Simulation summary

PBE predicts that Cs3TaS4 (Cmc21) has a mean atomic volume of 38.8 A^3/atom. When Cs3TaS4 (Pnma) is measured, the volume is 35.46 Å³/atom (153 K, diffraction). r²SCAN+rVV10 predicts that Pd4RbB2 (Cmmm) has a mean atomic volume of 18.1 A^3/atom. r2SCAN predicts that SnLi4 (R-3m) has a mean atomic volume of 18.0 A^3/atom. r2SCAN gives Al2CoY (Cmcm) a mean atomic volume of 17.6 A^3/atom.